rVV10 gives C6H18Cr2N12 (space group R-3) (under 4 GPa) a largest local magnetic moment (spin contribution) of 2.628 Bohr magnetons.

HSE12 gives scheelite-type SmAsO4 a largest local magnetic moment (spin contribution) of 4.965 Bohr magnetons.

LDA+U predicts that NiWO4 (space group P2/c) has a largest local magnetic moment (spin contribution) of 1.770 Bohr magnetons. In the lab, it shows an ordered moment of 2.25 μB (single crystal, for Ni, single-crystal neutron diffraction).

DFT (r2SCAN) predicts that VSn2PtS8 (space group P-3m1) (FM spin arrangement) has a largest local magnetic moment (spin contribution) of 1.345 Bohr magnetons.